First-principles data

| crystal | symmetry | system | theory | result | lab value |
|---|---|---|---|---|---|
| HfNi2Si2 | I4/mmm | - | DFT (LDA) | mean density of states in a window of roughly ±0.2 eV centred on E_F 0.509 states/eV per atom | - |
| rock-salt ZrN | Fm-3m | - | DFT (PBE) | mean density of states in a window of roughly ±0.2 eV centred on E_F 0.342 states/eV per atom; mean magnitude of the group velocity on the Fermi surface 9.987 10⁵ m/s; direction-averaged Drude plasma frequency 8.720 eV; orientation-averaged ρλ product 6.677 10⁻¹⁶ Ω m² | ZrN (Fm-3m): plasma energy = 8.08 eV (film, Drude-Lorentz fit to a published dielectric function) |
| B2 ScPt | Pm-3m | - | DFT (r2SCAN) | mean density of states in a window of roughly ±0.2 eV centred on E_F 0.517 states/eV per atom; mean magnitude of the group velocity on the Fermi surface 8.469 10⁵ m/s; direction-averaged Drude plasma frequency 7.461 eV; orientation-averaged ρλ product 7.503 10⁻¹⁶ Ω m² | - |
| NiAs-type SnCu | P63/mmc | at 2 GPa | PBEsol+SOC | mean density of states in a window of roughly ±0.2 eV centred on E_F 0.304 states/eV per atom; mean magnitude of the group velocity on the Fermi surface 11.20 10⁵ m/s | - |
| rhombohedral HfTiWC2 | R3m | on the lattice of HfVWC2 | DFT (PBE) | mean density of states in a window of roughly ±0.2 eV centred on E_F 0.313 states/eV per atom | - |
| NiAs-type NiSb | - | - | DFT (LDA) | mean density of states in a window of roughly ±0.2 eV centred on E_F 0.475 states/eV per atom; mean magnitude of the group velocity on the Fermi surface 6.419 10⁵ m/s | - |
| AlB2-type YB2 | P6/mmm | - | DFT (PBEsol) | mean density of states in a window of roughly ±0.2 eV centred on E_F 0.330 states/eV per atom; mean magnitude of the group velocity on the Fermi surface 6.010 10⁵ m/s; direction-averaged Drude plasma frequency 5.272 eV; basal-plane Drude plasma energy ħω_p 5.488 eV; c-axis Drude plasma frequency 4.813 eV; orientation-averaged ρλ product 11.24 10⁻¹⁶ Ω m² | - |
| AgCd | Pm-3m | - | DFT (PBE) | mean density of states in a window of roughly ±0.2 eV centred on E_F 0.249 states/eV per atom; mean magnitude of the group velocity on the Fermi surface 14.63 10⁵ m/s; direction-averaged Drude plasma frequency 9.250 eV; orientation-averaged ρλ product 8.865 10⁻¹⁶ Ω m² | - |